We ran DFT-r2SCAN on the Al₅Ni₄Ru(100) surface in C2/m, monoclinic (slab thickness = 5.9 Å) and found that its average DOS within approximately ±0.2 eV of the Fermi level is 0.435 states/eV per atom. When AgCo₄Se₈ in I-4m2, tetragonal is calculated with DFT (LDA), the average DOS within approximately ±0.4 eV of the Fermi level is 0.651 states/eV per atom. When a Se dopant on a Te site (Se(Te)) in I₂Sr₂Te in P-3m1, trigonal (1 in every 7 substituted) is calculated with DD-r2SCANH, the computed width of the largest electronic gap close to EF is 4.594 eV and the computed ε(lowest unoccupied) − ε(highest occupied) is 4.594 eV. We ran MACE-MPA-0 (machine-learned potential) on tungsten (W) and found that its V/N is 16.0 Å³ per atom. When it is measured, the volume is 15.85 Å³/atom (298 K, diffraction). When TiPdSi2 in P4/mmm is calculated with DFT-PBEsol, the a-axis length is 3.974 Å and the lattice constant c is 3.502 Å. When the (100) surface of Ti2Mo3 in C2/m (19.0 Å film) is calculated with DFT-r2SCAN, the work function Φ is 3.46 eV. We ran SevenNet-0 (machine-learned potential) on an Au dopant on a Pd site (Au(Pd)) (site 1 of 2) in Hf₅Pd₃ in P4/mmm, tetragonal (1 in every 12 substituted) and found that its energy of substitution is 0.27 eV. We ran DFT-PBEsol on MgCdTi2N4 in Pc (remark: doubtful: the cell and its end members may not have kept one structure) and found that its E_mix (ref. CdTiN₂ and MgTiN₂, both Pna21) is 24.74 meV/atom. We ran WC on the Ag₂CaS₂(10-11) surface in P-3m1, trigonal (slab thickness = 9.5 Å) (remark: doubtful: it includes the strain energy of another functional's geometry) and found that its surface energy is 0.36 J/m². When a S dopant on an O site (S(O)) (site 1 of 4) in gallium niobate (GaNbO₄) in C2/m, monoclinic (1 in every 24 substituted) is calculated with DFT-HSE06, the a-axis length is 12.92 Å, the length of lattice vector b is 3.764 Å, the lattice constant c is 6.653 Å, the mean dopant-site bond length (CN = 2) is 2.255 Å and the relative change in volume per atom is 3.329 %. We ran rev-vdW-DF2 on Ag₃In in P6₃/mmc, hexagonal (remark: doubtful) and found that its average DOS within approximately ±0.4 eV of the Fermi level is 0.322 states/eV per atom. When TaW₇ in Pm-3, cubic is calculated with SevenNet-0 (machine-learned potential), the arithmetic mean of the Voigt and Reuss shear moduli is 78.04 GPa, the Hill Young's modulus EH is 215.8 GPa, the C11 is 488.7 GPa, the C12 is 214.1 GPa, the C44 is 52.46 GPa and the Poisson's ratio from the Hill-averaged bulk and shear moduli is 0.382. When a Cl dopant on a S site (Cl(S)) (site 2 of 7) in S₇Sn₃TeTi in P3m1, trigonal (1 in every 21 substituted) is calculated with r2SCAN+D3(BJ), the average DOS within approximately ±0.4 eV of the Fermi level is 0.365 states/eV per atom. When LaNbSi₃ in P6₃/mmc, hexagonal is calculated with DFT-HSE06, the average DOS within approximately ±0.2 eV of the Fermi level is 0.357 states/eV per atom. We ran DFT (LDA) on a neutral H interstitial (Hᵢ) in Co₄PSi₃Y₂ in P4mm, tetragonal (40-atom host supercell, chemical potentials taken from the elemental phases) (remark: doubtful: it includes the strain energy of another functional's geometry) and found that its ΔEf is -0.04 eV. When the InIr₄Y₅(110) surface in P4/mmm, tetragonal (slab thickness = 4.7 Å) is calculated with r2SCAN+SOC (remark: doubtful), the average DOS within approximately ±0.2 eV of the Fermi level is 0.519 states/eV per atom.